Computed values

ordered InP₀.₇₅Sb₀.₂₅ (Pmm2), constrained to the In₄As₃Sb lattice by rVV10 => calculated band gap 0.00 eV
L12 TiPd₃, +3% axial strain along [111] at fixed cross-section by MEAM (force field) => energy relative to the unstrained cell 10.79 meV/atom, uniaxial stress, positive in tension 7.396 GPa
NaPbCl₃ (Pm) by PBEsol (remark: without LO-TO splitting) => highest zone-center phonon 209 cm-1
HfIr₇ (Fm3̄m) by PBEsol => lowest optical phonon at the zone centre (negative if imaginary) 99.55 cm⁻¹, electron-phonon coupling constant λ 0.405, electrons' mean free path at 300 K 8.681 nm
La₃SbBiAs (C2/c), at 2 GPa by HSE06 => calculated band gap 0.00 eV
Fe2Al3Ga (C2) by HSE06 => calculated band gap 0.68 eV
CuHgGaTe₃ (Cm) by PBEsol => bulk modulus 50 GPa
rock-salt BaO (Fm3̄m) by GW (G0W0 from HSE06) => calculated smallest direct gap 3.745 eV [expt.: smallest direct gap = 3.98 eV (NaCl type, single crystal, 2 K, direct gap at X point)]
LaPt₂AgSi₂ (P3̄m1) by PBEsol => elastic constant C33 154.6 GPa, elastic constant C44 50.45 GPa, Drude plasma energy (mean over directions) 5.402 eV, Drude plasma energy (in the basal plane) 6.239 eV, Drude plasma energy (along c) 3.115 eV, resistivity times mean free path, ρλ (mean over directions) 11.14 10⁻¹⁶ Ω m²
ScBiSb₂Se₂Te₄ (Pm), (010) in-plane biaxial strain of +1.5% by r2SCAN+D3(BJ) (remark: without LO-TO splitting) => highest zone-center phonon 232 cm-1
Mg₂Si₂P₃Bi (C2) by PBEsol => calculated smallest direct gap 0.662 eV
TiMoCu₂Ge₄ (P4mm) by r2SCAN-L => density of states within about 0.2 eV of the Fermi level 0.315 states/eV per atom
InNbO₄ (C2/m) by r²SCAN => volume 14.3 Å³/atom [expt.: InNbO4 (P2/c): volume = 11.96 Å³/atom (diffraction)]
ordered Zn₀.₅Cd₀.₅O (P4/mmm), uniaxial strain ∥ [001]: +3.6% by r2SCAN+D4 => volume 11.7 Å³/atom
ZrAgInAl (Pmmm) by HSE06 => lowest optical phonon at the zone centre (negative if imaginary) 85.60 cm⁻¹
IrPtSn4 (P4/mmm), +1.6% biaxial strain in the (001) plane, other dimensions held by PBEsol (remark: without LO-TO splitting) => highest zone-center phonon 182 cm-1
Ba2PtSe (P4/mmm) by GLLB-SC (remark: doubtful) => electron effective mass 0.38 m_e
Rb₂HOBr (P2₁/m), uniaxial strain ∥ [001]: +0.5% by r²SCAN => calculated band gap 4.04 eV
ordered Mg₀.₅Zn₀.₂₅Cd₀.₂₅Se (I4̄) by vdW-DF-C09 => calculated band gap 1.76 eV
Mn₃Pb (P6₃/mmc) by r2SCAN+rVV10 => magnetic moment 2.95 μB/atom
RbKCd2Sb2 (P-3m1) by PBEsol => formation energy -0.36 eV/atom
HfPtSSe₃ (P3m1), at 1.5 GPa by r2SCAN+rVV10 (remark: without LO-TO splitting) => highest zone-center phonon 310 cm-1
antifluorite Mg₂Si, (110) in-plane biaxial strain of +2% by r2SCAN0 => calculated band gap 1.24 eV [expt.: unstrained Mg2Si (antifluorite, Fm-3m): band gap = 0.77 eV (0 K, indirect)]
ScCuO₂ (P4̄2₁m) by HSE06 => volume 10.9 Å³/atom [expt.: ScCuO2 (P63/mmc): volume = 12.74 Å³/atom (290 K, diffraction)]
GaAlN2 (Cm), +1.5% uniaxial strain along [100] by r²SCAN => lattice constant a 11.72 Å, lattice constant b 3.136 Å, lattice constant c 5.448 Å, density 4.718 g/cm³, mean distance to the nearest neighbour 1.906 Å, shortest distance from N to its first shell of neighbours 1.892 Å
Pb5S2Se2Te (R3m), +1% uniaxial strain along [0001] by r²SCAN => lowest optical phonon at the zone centre (negative if imaginary) 10.98 cm⁻¹
ordered Ga₀.₂₅In₀.₇₅As (P2/m) by LDA (remark: doubtful: it includes the strain energy of another functional's geometry) => formation energy -0.02 eV/atom
MgMnNi₄Au₂N₂ (I4/mmm), biaxially strained by -3% in the (100) plane, cell otherwise fixed by HSE06 (remark: not the ground state; doubtful) => energy relative to the unstrained cell 27.43 meV/atom, mean in-plane stress, positive in tension -13.16 GPa
NbRuIrCo (Pmmm), (001) in-plane biaxial strain of +0.8% by r2SCAN+rVV10 => density of states within about 0.2 eV of the Fermi level 0.766 states/eV per atom, mean Fermi velocity 4.297 10⁵ m/s, energy relative to the unstrained cell 2.627 meV/atom, mean in-plane stress, positive in tension 3.704 GPa
VNbWC₃ (I4mm), uniaxial strain ∥ [100]: +1% by PET-MAD-S 1.6 (machine-learned potential) => volume 10.3 Å³/atom
ZrPdAl (Imma) by PBEsol (remark: doubtful: a missing or small moment may come from starting with too little spin, or none) => density of states within about 0.4 eV of the Fermi level 0.949 states/eV per atom
AgAlSiTeSe₃ (P1) by r²SCAN => mean electronic relative permittivity 6.741, long-wavelength refractive index (mean over directions) 2.596